ordered Sn₀.₅Si₀.₅O₂ [Pmn2₁, orthorhombic], biaxially strained by +1.5% in the (100) plane by PET-MAD-S 1.6 (machine-learned potential) => volume 10.1 Å³ per atom
titanium nitride by r2SCAN => volume 9.5 Å³ per atom [measured: volume 9.51 Å³/atom (diffraction)]
Al1 As2 Ga2 P1 [Imm2, orthorhombic], uniaxial strain ∥ [001]: -1.2% by PET-OMat-S+D3(BJ) (machine-learned potential) => volume 21.8 Å³ per atom
nickel subsulfide [R32, rhombohedral], biaxially strained by +1.2% in the (11-20) plane by PET-MAD-S 1.6 (machine-learned potential) => volume 13.3 Å³ per atom [measured: unstrained Ni3S2 (R32): volume 13.60 Å³/atom (diffraction)]